PBEsol gives SbGa3S4Te2 in Cm a formation energy from the elements of -0.38 eV/atom.
GFN1-xTB (tight binding) predicts that PtNb2S4Se2 in C2/m (+2.4% (010) biaxial strain, out-of-plane dimension fixed) has a N(E) within ~0.2 eV of EF of 0.310 states/eV per atom.
SevenNet-0 (machine-learned potential) gives EuCuAs in P4/nmm a volume per atom of 21.0 Å^3/atom.
MACE-MPA-0 (machine-learned potential) predicts that Ta2MoFe in Fm-3m has a volume per atom of 15.7 Å^3/atom.
r2SCAN+SOC predicts that Ce2Ru2Al2C in C2/m has a N(E) within ~0.2 eV of EF of 1.371 states/eV per atom, a largest local spin magnetic moment μ_spin of 0.683 Bohr magnetons and a largest absolute orbital contribution to an atom's magnetic moment of 0.248 Bohr magnetons.
r2SCAN+D3(BJ) predicts that C5H9Br4Hg2NO2 in P1 has a formation energy from the elements of -0.50 eV/atom.
PBEsol gives UCdO4 in R-3m ((0001) plane strained biaxially by +4.5%) a volume per atom of 12.8 Å^3/atom. Measurements on unstrained UCdO4 (Cmmm) find a volume of 14.09 Å³/atom (diffraction).
MACE-MPA-0 (machine-learned potential) predicts that Ag12Sn2BiAs in I4/mmm has a formation energy from the elements of 0.03 eV/atom.